{"compound": "AlGaSb2", "space_group": "R3m", "system": "(11-20) surface, 6.6 Å thick film", "method": "PBE", "ionisation energy [eV]": 4.8}
{"compound": "Al2GeSiO7", "space_group": "Cm", "system": "(010) surface, 11.8 Å thick film", "method": "r2SCAN", "ionisation energy [eV]": 7.5}
{"compound": "Ga2AlPAs2", "space_group": "I-4m2", "system": "(100) surface, 5.9 Å film", "method": "PW91", "ionisation energy [eV]": 5.2}
{"compound": "zincblende ZnS", "system": "(110) surface, 3.8 Å thick film", "method": "PBEsol", "ionisation energy [eV]": 6.1, "measured": "ionisation energy 7.5 eV ((110) face, photoemission)"}
{"compound": "MgO2", "space_group": "R-3m", "system": "(11-20) surface, 4.8 Å thick film", "method": "r2SCAN", "ionisation energy [eV]": 4.4}
{"compound": "Hg3Cd3S3TeSe2", "space_group": "P31m", "system": "(10-10) surface, 12.8 Å thick film", "method": "PBE", "ionisation energy [eV]": 5.5}
{"compound": "monoclinic AlGaO3", "system": "(100) surface, 11.7 Å thick film", "method": "HSE06@PBE", "ionisation energy [eV]": 8.2}
{"compound": "VGaC2", "space_group": "R3m", "system": "(11-20) surface, 6.6 Å thick film", "method": "PBEsol", "ionisation energy [eV]": 4.4}
{"compound": "AlInCdO4", "space_group": "R3m", "system": "(11-20) surface, 8.4 Å thick film", "method": "PBEsol+D3(BJ)", "ionisation energy [eV]": 5.8}
{"compound": "chalcopyrite CdGeAs2", "space_group": "I-42d", "system": "(110) surface, 16.8 Å thick film", "method": "r²SCAN+D3(BJ)-ATM", "ionisation energy [eV]": 5.2}
{"compound": "β-Si3N4", "space_group": "P63/m", "system": "(0001) surface, 4.4 Å film", "method": "PBEsol", "ionisation energy [eV]": 5.9}
{"compound": "AlGaPSb", "space_group": "P3m1", "system": "(11-20) surface, 12.3 Å thick film", "method": "SCAN", "ionisation energy [eV]": 4.9}
{"compound": "Ga2PAs", "system": "(100) film, thickness ≈ 8 Å, indexed as {11-20} in the underlying hexagonal cell, N substituted for the outermost As", "method": "PBE", "ionisation energy [eV]": 5.4}
{"compound": "r-BN", "space_group": "R3m", "system": "sheet, 4-layer stack", "method": "rev-vdW-DF2", "remark": "doubtful", "ionisation energy [eV]": 5.6}
{"compound": "BaZnAsF", "space_group": "P4/nmm", "system": "(100) surface, 8.4 Å film", "method": "PBE", "ionisation energy [eV]": 3.6}
{"compound": "In2TeS", "system": "sheet", "method": "r2SCAN", "remark": "doubtful", "ionisation energy [eV]": 5.3}
{"compound": "CuPt-ordered In2AsSb", "system": "(11-20) surface, 6.7 Å thick film", "method": "r2SCAN", "ionisation energy [eV]": 5.0}
{"compound": "CuPt-ordered AlGaAs2", "space_group": "R3m", "system": "(11-20) surface, 8.0 Å thick film", "method": "LDA", "ionisation energy [eV]": 5.3}
{"compound": "Sn2GeSeTe2", "space_group": "P3m1", "system": "(11-20) surface, 6.5 Å thick film", "method": "PBEsol", "ionisation energy [eV]": 4.7}
{"compound": "HgCdSeTe", "space_group": "R3m", "system": "(11-20) surface, 8.9 Å thick film", "method": "PBEsol", "ionisation energy [eV]": 5.3}
{"compound": "TiHfS4", "space_group": "P2/m", "system": "sheet, 2-layer stack", "method": "PBE+D3(BJ)", "ionisation energy [eV]": 6.0}
{"compound": "CdTe", "system": "(110) film, about 14 Å thick, with Se for the outermost Te", "method": "RPBE", "ionisation energy [eV]": 5.3}
{"compound": "MoWS2Se2", "space_group": "Cm", "system": "sheet, 2-layer stack", "method": "PBE+D3(BJ)", "remark": "doubtful", "ionisation energy [eV]": 5.1}
{"compound": "In2GaAl3Te6", "system": "sheet", "method": "PBE", "remark": "doubtful", "ionisation energy [eV]": 5.0}
{"compound": "Al3GaO6", "space_group": "R-3", "system": "(11-20) surface, 9.7 Å thick film", "method": "PBEsol", "ionisation energy [eV]": 7.4}
{"compound": "Sn3S2Se4", "space_group": "Cm", "system": "sheet, 2-layer stack", "method": "HSE06@PBE", "remark": "doubtful", "ionisation energy [eV]": 6.3}
{"compound": "TiO2-II", "space_group": "Pbcn", "system": "(001) surface, 9.9 Å thick film", "method": "PBE", "ionisation energy [eV]": 7.0, "measured": "TiO2 (P42/mnm): ionisation energy 7.36 eV (single crystal, (001) face, photoelectron spectroscopy)"}
{"compound": "BiSbSe3", "space_group": "R3m", "system": "sheet, 3-layer stack", "method": "r²SCAN+rVV10", "remark": "doubtful", "ionisation energy [eV]": 5.3}
{"compound": "rhombohedral Bi2Se3", "space_group": "R-3m", "system": "sheet, 1-layer", "method": "PBE+D3", "ionisation energy [eV]": 6.0}
{"compound": "2H-SiC", "space_group": "P63mc", "system": "(10-10) surface, 10.7 Å thick hydrogen-passivated film", "method": "r²SCAN+rVV10", "ionisation energy [eV]": 5.2}
{"compound": "WMoSe4", "space_group": "Pmmn", "system": "sheet, 2 layers", "method": "r²SCAN+rVV10", "ionisation energy [eV]": 5.2}
{"compound": "ZrHf3Se8", "space_group": "P2/m", "system": "sheet, 2-layer stack", "method": "PBE+D3(BJ)", "ionisation energy [eV]": 5.4}